Formula & Symmetry & Case & Theory & Remark & Result & experiment \\
\hline
V7Mo2 & C2/m & at 2 GPa & r2SCAN & - & d_max from V to its first coordination shell 3.042 Å; volumetric change -0.932 % & - \\
Ru4Co2PtNi & Amm2 & - & HSE06 & doubtful: the cell isn't fully relaxed & E_form 0.05 eV atom⁻¹ & - \\
Ta2Ga & I4/mmm & on the lattice of Ta2Cd & PBEsol & - & mean density of states in a window of roughly ±0.2 eV centred on EF 0.957 states/eV per atom; Fermi-surface average of vF 3.157 10⁵ m/s; elastic tensor component C11 139.8 GPa; elastic tensor component C12 156.3 GPa; elastic tensor component C13 62.42 GPa; elastic tensor component C33 121.4 GPa & - \\
MgSn3O4 & I4mm & +1.2% shear strain between [110] and [001] & rev-vdW-DF2 & - & calculated lowest direct band-gap energy E_dir 1.725 eV & - \\
C3H3BrN2O3 & P2_1/m & at 6 GPa & GAM & - & calculated Eg 2.71 eV & - \\
Mn2Ga3 & P4/m & no spin & AM05 & - & mean density of states in a window of roughly ±0.4 eV centred on EF 1.166 states/eV per atom & - \\
ScIn2Ga2N5 & Imm2 & - & mTASK & - & CBM effective mass 0.18 m_e & - \\
Rb2SeCl6 & Fm-3m & - & HSEsol & - & CBM effective mass 0.52 m_e & - \\
CdNi2Br6 & P-31m & - & PBEsol+DMFT & - & calculated Eg 3.70 eV & - \\
V2Mo3 & R-3m & - & PBEsol & - & mean density of states in a window of roughly ±0.2 eV centred on EF 0.612 states/eV per atom & - \\
NbW3Se6Te2 & P-6m2 & -0.8% uniaxial strain along [1-100] & LDA & - & mean density of states in a window of roughly ±0.4 eV centred on EF 0.255 states/eV per atom & - \\
Nb2AlN & P6_3/mmc & - & r2SCAN+rVV10 & - & average volume per atom 13.9 Å3/atom & - \\
C15 ZrZn2 & Fd-3m & - & r2SCAN & - & average volume per atom 16.5 Å3/atom & volume 16.86 Å³/atom (diffraction) \\
PtCuSn6 & R-3 & - & HSE06 & - & E_form -0.06 eV atom⁻¹ & - \\
VCrPt6 & P4/mmm & +0.75% biaxial strain in the (001) plane & PBEsol+DMFT & - & calculated Eg 0.00 eV & - \\
Al5GaP5As & P1 & - & PBEsol & - & E_form -0.52 eV atom⁻¹ & - \\